HSE06 hybrid DFT gives cubic BaSrGe₂O₆ (Fm3̄m, cubic) a calculated minimum direct band gap of 1.514 eV.
HSE06 hybrid DFT predicts that tetragonal Sr₃CaS₄ (P4/mmm, tetragonal) has a mean atomic volume of 27 Å3/atom.
AM05 gives orthorhombic Fr₂LuAgI₃Br₃ (Fmm2, orthorhombic) an average electronic part of the relative permittivity of 4.056 and a polarization-averaged long-wavelength refractive index of 2.014.
PET-MAD-S 1.6 (machine-learned potential) predicts that orthorhombic Mg₂CdSc₆Zn₃ (Cmmm, orthorhombic) has a compression modulus of 64 GPa.
r2SCAN-L predicts that orthorhombic In₂Ga₂N₃As (Pmm2, orthorhombic) has a calculated band-gap energy of 0.0 eV.
r2SCAN meta-GGA gives tetragonal indium antimonide (P4₂/mnm, tetragonal) a mean atomic volume of 37 Å3/atom. Measurements on InSb (F-43m) find a volume of 33.85 Å³/atom (diffraction).
rigid-ion Morse (force field) gives orthorhombic Zr₃SnO₈ (Immm, orthorhombic) a mixing enthalpy with respect to P42/mnm SnO₂ and P42/mnm ZrO₂ of 2.310 meV atom⁻¹.
HSE06 hybrid DFT predicts that Sc2SeP (R-3m) has a calculated band-gap energy of 0.0 eV.
HISS+SOC gives Ta8AlGaGe2 (P422) (+2.4% biaxial strain in the (001) plane) a mean atomic volume of 17 Å3/atom.
mTASK predicts that SnSiO4 (Cmmm) (at 5 GPa) has a calculated band-gap energy of 4.3 eV.
HSE06 hybrid DFT predicts that TaRuAs (F-43m) (-1.5% biaxial strain in the (111) plane) has a calculated minimum direct band gap of 1.783 eV.
PBEsol+DMFT predicts that monoclinic Cu₂VTeS₃ (Cm, monoclinic) (+1.5% equibiaxial strain in (001)) has a maximum PM-phase persistent d-shell moment of 0.055 Bohr magnetons, a largest instantaneous d-shell magnetic moment of 1.758 Bohr magnetons and a quasiparticle mass enhancement factor m*/mb of 1.019.
HSE06 hybrid DFT predicts that Ta2Os (P-3m1) has a calculated band-gap energy of 0.0 eV.
MACE-MPA-0 (machine-learned potential) predicts that tetragonal SrHg₂Mg₂ (I4/mmm, tetragonal) has a frequency of the lowest Γ-point optical mode (negative values denote imaginary frequencies) of 48.24 cm-1.
DFT-LDA gives pyrite-type SiN₂ a frequency of the lowest Γ-point optical mode (negative values denote imaginary frequencies) of 408.4 cm-1, an average electronic part of the relative permittivity of 5.463, a polarization-averaged long-wavelength refractive index of 2.337 and a birefringence n∥ − n⊥ relative to the optic axis of 0.000.
r2SCAN meta-GGA predicts that rhombohedral Ca₂AlTaO₆ (R3̄, rhombohedral) has a mean atomic volume of 11 Å3/atom.